{"formula": "CaTa2O6", "sg": "Pm-3", "case": "(111) surface", "xc": "DFT (r2SCAN)", "E_surf [J/m2]": 1.29}
{"formula": "CsCl-type iron rhodium", "case": "neutral Fe vacancy (VFe), Fe-rich", "xc": "DFT (r2SCAN)", "E_f [eV]": 1.25}
{"formula": "Ti₅AlSb₃", "sg": "P6₃/mcm, no. 193", "case": "pH: 7", "xc": "a Pourbaix diagram (r2SCAN, with tabulated energies of ions and oxides)", "aqueous decomposition free energy ΔG_pbx at 1.23 V and pH 7 [eV per atom]": 7.06, "proportion of atoms other than O and H forming aqueous or gaseous species at 1.23 V and pH 7 [%]": 22, "volume ratio of oxygen-containing solid products to the parent phase at pH 7 and 1.23 V": 1.3}
{"formula": "SrV₁₁As₈O₃₅", "sg": "P4, no. 75", "case": "neutral As vacancy (Vac_{As}), As-rich", "xc": "r2SCAN+U", "E_f [eV]": 2.16}
{"formula": "Y23Ir20", "sg": "R-3m", "xc": "DFT (r2SCAN)", "formation energy from the elements [eV per atom]": -0.87}
{"formula": "beta-domeykite (tricopper arsenide)", "sg": "P6₃cm, no. 185", "xc": "DFT (r2SCAN)", "mass density [g cm⁻³]": 8.27, "formation energy with respect to competing phases [meV per atom]": 70, "cohesive energy (E_coh) [eV per atom]": 3.57, "density of states at the Fermi level [per eV per atom]": 0.19, "expt.": "Cu3As (hexagonal): density = 8 g/cm³"}
{"formula": "Ag4SnGe3P4H12I8Br4", "sg": "P1", "xc": "hybrid DFT (HSE06)", "formation energy from the elements [eV per atom]": -0.31}
{"formula": "Li23N8H", "sg": "Pmn21", "xc": "hybrid DFT (HSE06)", "magnetization M [Bohr magnetons per atom]": 0.00}
{"formula": "Sc₄Ir₃Sn", "sg": "P4/mmm, no. 123", "xc": "DFT-PBEsol", "calculated VBM–CBM gap [eV]": 0.00}
{"formula": "Mg₃Cr₂F₁₂", "sg": "P2₁/c, no. 14", "xc": "DFT (r2SCAN)", "V/N [A^3/atom]": 11.4}
{"formula": "Tl₂ZnO₂", "sg": "Ibam, no. 72", "case": "(310) facet", "xc": "DFT (r2SCAN)", "remark": "perhaps lowered by a distortion", "E_surf [J/m2]": 0.13}
{"formula": "Mg4Al6O13", "sg": "I-43m", "xc": "DFT (r2SCAN)", "V/N [A^3/atom]": 12.4}
{"formula": "Be3B7N7Te3", "sg": "P-1", "case": "interstitial H", "xc": "the study of a defect (r2SCAN+rVV10, against HSE06's band edges)", "defect formation energy at mid-gap under the most favorable growth conditions [eV]": 1.40}
{"formula": "BeSiAs₂", "sg": "Pca2₁, no. 29", "xc": "DD-RSH-CAM with spin-orbit coupling", "calculated VBM–CBM gap [eV]": 1.59}
{"formula": "titanium dioxide (TiO₂)", "sg": "C2/m, no. 12", "case": "start: r²SCAN", "xc": "G₀W₀@r2SCAN", "minimum direct band gap Eg (G0W0 on r2SCAN) [eV]": 4.02, "direct QP gap minus fundamental QP gap (G_0W_0 from r2SCAN) [eV]": 0.05, "expt.": "TiO2 (anatase, I41/amd): smallest direct gap = 3.98 eV (experiment quoted from earlier work)"}
{"formula": "KHf6N8", "sg": "P-3m1", "xc": "r2SCAN+rVV10", "V/N [A^3/atom]": 14.4}
{"formula": "K₂PbSnBr₂Cl₄", "sg": "P2₁/c, no. 14", "xc": "r2SCAN+rVV10", "mass density [g cm⁻³]": 3.68, "formation energy with respect to competing phases [meV per atom]": 38, "cohesive energy (E_coh) [eV per atom]": 3.25}
{"formula": "ZnAl2As2Te", "sg": "C2221", "xc": "DFT (r2SCAN)", "formation energy from the elements [eV per atom]": -0.56}
{"formula": "Ta₄MnAl₇", "sg": "R3̄m, no. 166", "xc": "DFT (r2SCAN)", "largest site-resolved magnetic moment [Bohr magnetons]": 2.26, "saturation magnetisation μ_0M_s [T]": 0.00, "absolute spin polarisation at the Fermi level [%]": 0.00, "lowest energy among non-FM spin configurations, referenced to FM [meV per magnetic atom]": -66}
{"formula": "Zr2Ag2Al", "sg": "P4mm", "case": "(001) surface", "xc": "DFT (r2SCAN)", "E_surf [J/m2]": 0.98}
{"formula": "Si₃O₅S", "sg": "C2/m, no. 12", "xc": "r2SCAN+rVV10", "calculated VBM–CBM gap [eV]": 4.97}
{"formula": "AcCuSb2", "sg": "P4/nmm", "case": "(100) surface", "xc": "r2SCAN+rVV10", "vacuum work function [eV]": 3.66}
{"formula": "Li₉Ti₂₀N₃₀", "sg": "C2/m, no. 12", "xc": "DFT (r2SCAN)", "mass density [g cm⁻³]": 4.30, "cohesive energy (E_coh) [eV per atom]": 5.85, "density of states at the Fermi level [per eV per atom]": 0.113}
{"formula": "Y₇ScO₁₂", "sg": "C2/c, no. 15", "case": "(111̄) facet", "xc": "DFT (r2SCAN)", "valence band maximum below the vacuum level [eV]": 5.73}
{"formula": "BeGeN₂", "sg": "Pna2₁, no. 33", "xc": "hybrid DFT (HSE06)", "calculated VBM–CBM gap [eV]": 5.10, "expt.": "BeGeN2 (Pmc21): band gap = 4.9 eV (powder, diffuse reflectance)"}
{"formula": "LiYC", "sg": "P4₂/mmc, no. 131", "case": "no spin", "xc": "DFT (r2SCAN)", "formation energy from the elements [eV per atom]": -0.12}
{"formula": "ScNb3Si4Se4", "sg": "P4mm", "xc": "r2SCAN+rVV10", "mass density [g cm⁻³]": 5.62, "formation energy with respect to competing phases [meV per atom]": 114, "cohesive energy (E_coh) [eV per atom]": 5.42, "density of states at the Fermi level [per eV per atom]": 0.32}
{"formula": "Cs7AsTe2", "sg": "P63/mmc", "case": "(0001) surface", "xc": "HSE06, as a correction to r2SCAN+rVV10", "IP (HSE06, most stable facet) [eV]": 1.69, "HSE06 electron affinity [eV]": 0.94}
{"formula": "PrCu₁₆Zn₇AlGe₇S₃₂", "sg": "Cm, no. 8", "xc": "B3LYP", "V/N [A^3/atom]": 20.2}
{"formula": "NbV₂S₄", "sg": "P2₁/m, no. 11", "xc": "DFT (r2SCAN)", "magnetization M [Bohr magnetons per atom]": 0.00}
{"formula": "Ba26LaO27", "sg": "Fm-3m", "xc": "DFT (r2SCAN)", "mass density [g cm⁻³]": 6.04, "formation energy with respect to competing phases [meV per atom]": -1, "cohesive energy (E_coh) [eV per atom]": 5.25, "density of states at the Fermi level [per eV per atom]": 0.11}
{"formula": "beta-lithium sodium sulfate", "sg": "P31c, no. 159", "xc": "DFT (r2SCAN)", "ion-clamped dielectric constant (r²SCAN)": 2.25}